DFT results

At the PET-OMat-S (machine-learned potential) level, Ti₂Pt₂GeSi (R3m) shows a shear modulus (VRH average) of 62.74 GPa, a VRH-averaged elastic modulus E of 166.3 GPa, a stiffness matrix element C11 of 254.3 GPa, a stiffness matrix element C12 of 117.7 GPa, a stiffness matrix element C13 of 103.6 GPa and a stiffness matrix element C33 of 266.9 GPa.

At the MACE-MPA-0 (machine-learned potential) level, the magnesium zinc cadmium oxide Mg₂ZnCd₃O₆ (Cm) shows a shear modulus (VRH average) of 28.49 GPa, a VRH-averaged elastic modulus E of 77.91 GPa, an ω_max(Γ) of the simulation cell of 525.2 1/cm and a MgZn₂O₃–MgCd₂O₃ mixing energy (Cm endmembers as reference) of 9.166 meV atom⁻¹.

At the MACE-MPA-0 (machine-learned potential) level, the platinum palladium bismuth antimonide Pt₃PdBi₇Sb (R3) shows a shear modulus (VRH average) of 25.79 GPa, a VRH-averaged elastic modulus E of 69.90 GPa, an ω_max(Γ) of the simulation cell of 147.9 1/cm, a Pt₃PdBi₈–Pt₃PdSb₈ mixing energy (R3̄ endmembers as reference) of 0.318 meV atom⁻¹, a ν (Hill average) of 0.355 and a speed of sound (longitudinal, polycrystalline) of 3.088 km s⁻¹.

At the MACE-MPA-0 (machine-learned potential) level, PtPdNi2 (Pmmm) shows a shear modulus (VRH average) of 80.59 GPa and a VRH-averaged elastic modulus E of 213.0 GPa.

According to DFT-PBEsol, indium monotelluride (InTe) (I4/mcm) (remark: doubtful) has a shear modulus (VRH average) of 17.10 GPa, a VRH-averaged elastic modulus E of 42.55 GPa, a stiffness matrix element C11 of 43.36 GPa, a stiffness matrix element C12 of 14.94 GPa, a stiffness matrix element C13 of 18.66 GPa and a stiffness matrix element C33 of 63.25 GPa.

According to MACE-MPA-0 (machine-learned potential), the aluminum tantalum niobium oxide Al₂TaNbO₈ (Cm) has a shear modulus (VRH average) of 73.49 GPa, a VRH-averaged elastic modulus E of 192.3 GPa, an ω_max(Γ) of the simulation cell of 888.4 1/cm, an AlTaO₄–AlNbO₄ mixing energy (C2/m endmembers as reference) of 0.918 meV atom⁻¹, a ν (Hill average) of 0.308 and a speed of sound (longitudinal, polycrystalline) of 7.174 km s⁻¹.

At the SevenNet-0 (machine-learned potential) level, intermetallic Zn₂Al₃ (C2/m) shows a shear modulus (VRH average) of 8.58 GPa and a VRH-averaged elastic modulus E of 24.58 GPa.

At the SevenNet-l3i5 (machine-learned potential) level, Cd₅ZnSSe₅ (Cm) shows a shear modulus (VRH average) of 15.36 GPa, a VRH-averaged elastic modulus E of 41.62 GPa and a ν (Hill average) of 0.355.

At the EAM (force field) level, PtCuAl3 (P3m1) (remark: doubtful: it relaxed to a cell whose proportions differ from the given one's by over 8%) shows a shear modulus (VRH average) of 12.60 GPa, a VRH-averaged elastic modulus E of 36.08 GPa, a stiffness matrix element C11 of 108.5 GPa, a stiffness matrix element C12 of 99.76 GPa, a stiffness matrix element C13 of 59.98 GPa and a stiffness matrix element C33 of 130.8 GPa.

According to rigid-ion Morse (force field), anatase-type zirconia has a shear modulus (VRH average) of 69.15 GPa, a VRH-averaged elastic modulus E of 186.1 GPa, a stiffness matrix element C11 of 532.7 GPa, a stiffness matrix element C12 of 77.25 GPa, a stiffness matrix element C13 of 120.1 GPa and a stiffness matrix element C33 of 227.9 GPa. As measured, ZrO2 (phase not stated) has a shear modulus of 95 GPa (ceramic, 298 K, dense, CaO-stabilised) and a Young's modulus of 200 GPa.

According to PBEsol+D3, zinc-blende gallium antimonide has a shear modulus (VRH average) of 31.71 GPa, a VRH-averaged elastic modulus E of 79.19 GPa, a stiffness matrix element C11 of 81.85 GPa, a stiffness matrix element C12 of 37.83 GPa, a stiffness matrix element C44 of 40.50 GPa and a ν (Hill average) of 0.249. When GaSb (F-43m) is measured, the shear modulus is 34 GPa (polycrystal, 298 K), the Young's modulus is 76 GPa (cubic, 298 K), the C11 is 88.5 GPa (cubic, 298 K), the C12 is 40.4 GPa (ZnS type, single crystal, adiabatic), the C44 is 44.4 GPa and the Poisson's ratio is 0.3 (sphalerite).

At the PET-OMAD-S (machine-learned potential) level, the platinum palladium silicide PtPdSi₂ (Pmn2₁) shows a shear modulus (VRH average) of 63.96 GPa and a VRH-averaged elastic modulus E of 170.8 GPa.

At the PET-OMAD-S+D3(BJ) (machine-learned potential) level, Ga₄AlP₃Sb₂ (Cm) shows a shear modulus (VRH average) of 36.19 GPa, a VRH-averaged elastic modulus E of 92.67 GPa and an ω_max(Γ) of the simulation cell of 431.7 1/cm.

At the PET-OMat-S (machine-learned potential) level, HfTiBN (R3m) shows a shear modulus (VRH average) of 116.5 GPa, a VRH-averaged elastic modulus E of 294.9 GPa, a stiffness matrix element C11 of 338.0 GPa, a stiffness matrix element C12 of 150.3 GPa, a stiffness matrix element C13 of 134.0 GPa and a stiffness matrix element C33 of 372.3 GPa.

At the EAM (force field) level, Co4Pt3Pd (Cmmm) shows a shear modulus (VRH average) of 66.41 GPa, a VRH-averaged elastic modulus E of 181.6 GPa and a ν (Hill average) of 0.367.

According to PET-OMat-S (machine-learned potential), TaPbSeS (P31m) has a shear modulus (VRH average) of 21.07 GPa, a VRH-averaged elastic modulus E of 56.52 GPa, an ω_max(Γ) of the simulation cell of 368.4 1/cm and a TaPbSe₂–TaPbS₂ mixing energy (P6̄m2 endmembers as reference) of -0.522 meV atom⁻¹.

According to PET-OMat-S (machine-learned potential), Ga3Al2PSbAs3 (Cm) has a shear modulus (VRH average) of 37.54 GPa, a VRH-averaged elastic modulus E of 93.20 GPa, an ω_max(Γ) of the simulation cell of 396.8 1/cm, a Ga₃Al₂PAs₄–Ga₃Al₂PSb₄ mixing energy (Cm endmembers as reference) of 20.86 meV atom⁻¹, a ν (Hill average) of 0.241 and a Vickers hardness (empirical model) of 5.669 GPa.

According to GFN1-xTB (tight binding), zinc-blende InP (F-43m) has a shear modulus (VRH average) of 24.67 GPa, a VRH-averaged elastic modulus E of 66.03 GPa, a stiffness matrix element C11 of 90.28 GPa, a stiffness matrix element C12 of 56.98 GPa, a stiffness matrix element C44 of 32.11 GPa and a ν (Hill average) of 0.338. In experiments on it, the shear modulus is 36.5 GPa (zincblende, isotropic polycrystal average), the Young's modulus is 89 GPa, the C11 is 101.1 GPa (zincblende, 300 K), the C12 is 56.1 GPa, the C44 is 45.6 GPa (zincblende, 300 K) and the Poisson's ratio is 0.36.

At the PET-OMAD-S (machine-learned potential) level, SnSi₅C₆ (Cm) shows a shear modulus (VRH average) of 143.6 GPa, a VRH-averaged elastic modulus E of 346.5 GPa, a ν (Hill average) of 0.206, a Vickers hardness (empirical model) of 21.69 GPa, a speed of sound (longitudinal, polycrystalline) of 9.737 km s⁻¹ and a polycrystalline shear wave velocity of 5.925 km s⁻¹.

At the EAM (force field) level, intermetallic Ti₃Fe₅ (Im3̄m) shows a shear modulus (VRH average) of 66.05 GPa, a VRH-averaged elastic modulus E of 173.3 GPa, a stiffness matrix element C11 of 199.8 GPa, a stiffness matrix element C12 of 130.1 GPa, a stiffness matrix element C44 of 101.2 GPa and a ν (Hill average) of 0.312.

At the MACE-MPA-0 (machine-learned potential) level, Ba3Ca3Hg4 (Amm2) shows a shear modulus (VRH average) of 8.51 GPa, a VRH-averaged elastic modulus E of 22.60 GPa and an ω_max(Γ) of the simulation cell of 125.6 1/cm.

According to PET-OMat-S (machine-learned potential), NiPt₃GeSi₃ (Pm) has a shear modulus (VRH average) of 59.17 GPa, a VRH-averaged elastic modulus E of 157.9 GPa, an ω_max(Γ) of the simulation cell of 413.5 1/cm and a Ni₄GeSi₃–Pt₄GeSi₃ mixing energy (Pm endmembers as reference) of 4.609 meV atom⁻¹.

According to EAM (force field), intermetallic FeCu₃ (P4/mmm) has a shear modulus (VRH average) of 40.87 GPa, a VRH-averaged elastic modulus E of 111.2 GPa, a stiffness matrix element C11 of 223.0 GPa, a stiffness matrix element C12 of 62.81 GPa, a stiffness matrix element C13 of 119.1 GPa and a stiffness matrix element C33 of 149.0 GPa.

According to MACE-MPA-0 (machine-learned potential), rock-salt lead selenide (Fm3̄m) has a shear modulus (VRH average) of 22.02 GPa, a VRH-averaged elastic modulus E of 56.55 GPa, a stiffness matrix element C11 of 97.29 GPa, a stiffness matrix element C12 of 16.83 GPa, a stiffness matrix element C44 of 14.36 GPa and a ν (Hill average) of 0.284. Experiment gives PbSe (Fm-3m) a shear modulus of 25.3 GPa (300 K, ultrasonic pulse-echo), a Young's modulus of 66.9 GPa (clausthalite), a C11 of 117.8 GPa (cubic, single crystal, 298 K), a C12 of 19.3 GPa (rock salt, 298 K), a C44 of 15.91 GPa (298 K) and a Poisson's ratio of 0.28.

According to PET-MAD-S 1.6 (machine-learned potential), the hafnium zirconium niobium nitride HfZrNbN₃ (Imm2) has a shear modulus (VRH average) of 98.80 GPa, a VRH-averaged elastic modulus E of 259.4 GPa, a ν (Hill average) of 0.313, a speed of sound (longitudinal, polycrystalline) of 6.118 km s⁻¹, a polycrystalline shear wave velocity of 3.193 km s⁻¹ and a Debye characteristic temperature from elastic data of 470.4 K.

At the Stillinger-Weber (force field) level, CdHgSTe (R3m) shows a shear modulus (VRH average) of 20.70 GPa, a VRH-averaged elastic modulus E of 54.71 GPa, a stiffness matrix element C11 of 79.92 GPa, a stiffness matrix element C12 of 38.36 GPa, a stiffness matrix element C13 of 34.36 GPa and a stiffness matrix element C33 of 85.63 GPa.

At the MACE-MPA-0 (machine-learned potential) level, the yttrium scandium nitride YSc₇N₈ (R3̄m) shows a shear modulus (VRH average) of 154.0 GPa, a VRH-averaged elastic modulus E of 360.4 GPa, a stiffness matrix element C11 of 388.2 GPa, a stiffness matrix element C12 of 80.58 GPa, a stiffness matrix element C13 of 72.50 GPa and a stiffness matrix element C33 of 411.3 GPa.

At the PET-OMat-S (machine-learned potential) level, Al₅GaP₂As₄ (Cm) shows a shear modulus (VRH average) of 41.60 GPa, a VRH-averaged elastic modulus E of 104.2 GPa, an ω_max(Γ) of the simulation cell of 412.4 1/cm, a Ga₃PAs₂–Al₃PAs₂ mixing energy (Imm2 endmembers as reference) of 2.357 meV atom⁻¹, a ν (Hill average) of 0.253 and a Vickers hardness (empirical model) of 6.281 GPa.

According to SevenNet-l3i5 (machine-learned potential), Mg₅ZnSi₂O₁₀ (C2/m) has a shear modulus (VRH average) of 67.74 GPa, a VRH-averaged elastic modulus E of 174.9 GPa, an ω_max(Γ) of the simulation cell of 980.3 1/cm, a ν (Hill average) of 0.291, a speed of sound (longitudinal, polycrystalline) of 8.165 km s⁻¹ and a polycrystalline shear wave velocity of 4.435 km s⁻¹.

At the MACE-MPA-0 (machine-learned potential) level, tetratantalum hafnium pentacarbide (HfTa₄C₅) (R3̄m) shows a shear modulus (VRH average) of 222.4 GPa, a VRH-averaged elastic modulus E of 554.4 GPa, a stiffness matrix element C11 of 647.7 GPa, a stiffness matrix element C12 of 208.8 GPa, a stiffness matrix element C13 of 234.0 GPa and a stiffness matrix element C33 of 633.1 GPa. In experiments on Ta0.8Hf0.2C (alloy, Fm-3m), the Young's modulus is 484 GPa (nanoindentation).

According to PET-MAD-S 1.6+D3(BJ) (machine-learned potential), Hf3TiSe8 (C2/m) has a shear modulus (VRH average) of 23.93 GPa and a VRH-averaged elastic modulus E of 58.64 GPa.

At the PET-OMAD-S (machine-learned potential) level, ordered Ta₀.₂₅Nb₀.₇₅ (Fm3̄m) shows a shear modulus (VRH average) of 20.84 GPa, a VRH-averaged elastic modulus E of 59.81 GPa, an ω_max(Γ) of the simulation cell of 206.2 1/cm, a mixing enthalpy (reference states: Ta and Nb, both in space group Im3̄m) of 4.155 meV atom⁻¹, a ν (Hill average) of 0.435 and a speed of sound (longitudinal, polycrystalline) of 4.087 km s⁻¹.